Computed values

1. In₂V₀.₃₇₅Ti₀.₆₂₅O₅ (space group Pna2₁), randomly substituted solid solution: r2SCAN+U E_mix 0.1 meV/atom, regular-solution coefficient of the mixing energy 0.003 eV per shared site, total spin moment per atom 0.05 Bohr magnetons per atom, D_calc 6.29 g/cm³, relative excess volume V^E/V_Vegard 0.0 %
2. CeB2C2 (space group P4/mbm): DFT (r2SCAN) V/N 11 A^3/atom [measured: volume = 11.19 Å³/atom (diffraction)]